Simulation summary

At the r2SCAN level, Zn₂Ga₇Al₂ (C2/m) shows a cell volume per atom of 17.8 Å3/atom.

According to r2SCAN, GaAlSn (F-43m) has a cell volume per atom of 23.1 Å3/atom.

According to r2SCAN+rVV10, InSnO₂F (P4mm) has a cell volume per atom of 15.2 Å3/atom.

According to r2SCAN, Na₅TlO₄ (Pbca) has a cell volume per atom of 15.4 Å3/atom.

According to r2SCAN, LaPdGeSi₂ (I4mm) has a cell volume per atom of 19.1 Å3/atom.

According to r2SCAN, Fe5Ge3 (C2/c) has a cell volume per atom of 13.1 Å3/atom.

At the r2SCAN+rVV10 level, CsCaInS₃ (Cmcm) shows a cell volume per atom of 29.5 Å3/atom.

As measured, (H6IO6)(HSO4) (P-1) has a volume of 10.36 Å³/atom (diffraction). According to r2SCAN+rVV10, (H₆IO₆)(HSO₄) (P1̄) has a cell volume per atom of 9.8 Å3/atom.